At the HSE06 level, NiRu3Co4Si3Ge (Pm) shows a cell volume per atom of 11 Å³ per atom. At the LDA level, Ir substituting for Nb in Sr2NbN3 (C2/c) (1 in 4) (remark: doubtful: it includes the strain energy of another functional's geometry) shows a substitution energy of 5.0 eV. According to HSE06, MgCuP2O7 (C2/c) has a ΔHf of -2.3 eV atom⁻¹. According to PBEsol, the SnPb4SSe4(110) surface (C2/m) (8.1 Å thick film) has a surface energy γ of 0.4 J/m2. At the PET-OMat-S (machine-learned potential) level, a substitutional vanadium impurity at the Ta site (site 2 of 2) in ordered TaW0.5Mo0.5N2 (P2/m) (1-in-8 replacement) shows a substitution energy of 0.0 eV. At the LDA level, the SnV2(101) surface (I4/mmm) (15.2 Å thick film) shows a WF of 3.8 eV. According to r²SCAN, lithium tetrathioantimonate (Pmn21) (remark: doubtful: it includes the strain energy of another functional's geometry) has a ΔHf of -1.0 eV atom⁻¹. At the PBEsol level, the (010) surface of Cu5Sb (C2/m) (3.7 Å film) shows a surface energy γ of 1.3 J/m2. At the PBEsol level, the (001) surface of Zn2WO4 (C2/c) (8.7 Å film) (remark: doubtful: the cells may differ in a second way, such as a distortion that only some of them made, so their differences needn't come from the stated change) shows an ionization potential of 5.2 eV. According to PBEsol, Ir substituting for Pd (6-fold site) in MgPd3O6 (Cmmm) (1 in 12) has a substitution energy of -0.7 eV. According to r²SCAN+rVV10, the potassium tantalum oxide(11-20) surface (R-3) (5.4 Å thick film) has a CBM depth below vacuum of 1.5 eV. According to r²SCAN+D3(BJ), the (100) surface of Rb2AsOF5 (I4mm) (11.8 Å film) has an ionization potential of 6.5 eV. At the r²SCAN level, a substitutional Tl impurity at the Pb site (TlPb) (3-fold site) in minium (lead tetroxide) (1-in-12 replacement) shows a substitution energy of 1.9 eV. At the HSE06 level, the ordered AlAs0.25Sb0.75(11-20) surface (P3m1) (4.3 Å thick film) shows a calculated direct band gap of 2.323 eV. At the PBEsol level, a neutral P antisite on the Sb site (PSb) in ordered In0.5Al0.5P0.5Sb0.5 (P21/m) (32 atoms/cell) shows a density of states within about 0.4 eV of the Fermi energy of 0.306 states/eV per atom. According to WC, the (001) surface of Pb5SSe2Te2 (Immm) (11.0 Å film) (remark: doubtful: it includes the strain energy of another functional's geometry) has a surface energy γ of 0.6 J/m2. At the r²SCAN level, the Sn2NiRuTa2(110) surface (I-42d) (8.6 Å thick film) shows a WF of 4.4 eV. According to rigid-ion Morse (force field), CaMg3Ti4O12 (Pm) (remark: doubtful: the cell and its end members may not have kept one structure) has an enthalpy of mixing ΔH_mix from the Pnma end members CaTiO3 and MgTiO3 of 18.02 meV atom⁻¹. At the GAM level, CoPd (P-6m2) shows a density of states within about 0.2 eV of the Fermi energy of 1.168 states/eV per atom, a spin polarization around the Fermi energy of -77.21 % and a largest local magnetic moment (spin contribution) of 2.122 Bohr magnetons. In experiments on Co0.5Pd0.5 (alloy, Fm-3m), the ordered moment is 1.97 μB (for Co, magnetic diffuse neutron scattering). According to vdW-DF2, the dicopper oxide(101) surface (P43212) (3.5 Å thick film) has a density of states within about 0.2 eV of the Fermi energy of 0.643 states/eV per atom. At the PET-MAD-S 1.6 (machine-learned potential) level, the scandium sesquisulfide(010) surface (Fddd) (7.7 Å thick film) shows a surface energy γ of 0.6 J/m2. According to OFR2, Ru3Ta (R-3m) has a density of states within about 0.4 eV of the Fermi energy of 1.096 states/eV per atom. At the HSE06 level, the Zn4CoHf5(110) surface (P4/mmm) (9.1 Å thick film) (remark: doubtful: it includes the strain energy of another functional's geometry) shows a surface energy γ of 1.8 J/m2. At the TM level, HfZrSe3Te (P-3m1) shows a density of states within about 0.4 eV of the Fermi energy of 0.228 states/eV per atom. According to PBEsol, the (100) surface of YPd2Au8 (C2/m) (7.2 Å film) (remark: doubtful) has a density of states within about 0.2 eV of the Fermi energy of 0.434 states/eV per atom. At the AM05 level, AlGa4BN4Sb2 (Cm) shows a density of states within about 0.4 eV of the Fermi energy of 0.167 states/eV per atom. According to r²SCAN, Sr4Po3S (Pm-3m) has an effective mass of electrons of 0.36 m_0. At the HSE06 level, a neutral Pt antisite on the As site (PtAs) in PtSbAs (P213) (vs. pure elements, 48 atoms/cell) (remark: doubtful: it includes the strain energy of another functional's geometry) shows a defect formation energy of 1.9 eV. At the r²SCAN+D3(BJ) level, Sn substituting for Ge in BaAu2GeTe4 (I222) (1 in 4) (remark: doubtful: the k-points may have missed a band edge, or a crossing of bands) shows a calculated HOMO-LUMO gap of 0.065 eV. At the HSE06 level, Fe2Zr4As3 (Amm2) shows a net spin moment of 0.6 Bohr magnetons per atom. At the HSE06 level, the NbZr2CN2(11-20) surface (P-3m1) (9.6 Å thick film) shows a WF of 2.8 eV. According to PET-OMat-S (machine-learned potential), Hf3ZrTa4Nb4 (Cm) has a bulk modulus of 139 GPa.